compound	space group	case	theory	result	experiment
Mg4CdSnS6	P2/m	-	SCAN0	computed band gap 2.1 eV	-
Sc5AsTe4	Immm, #71	-	r2SCAN meta-GGA	formation energy -1.4 eV per atom	-
Co4NiAl5	P4/mmm, #123	-	PET-OMat-S (machine-learned potential)	formation energy -0.6 eV per atom	-
CdSe	Fm-3m, #225	+0.75% uniaxial strain along [001]	AM05	volume 23 Å³ per atom	unstrained CdSe (P63mc): volume = 28.05 Å³/atom (diffraction)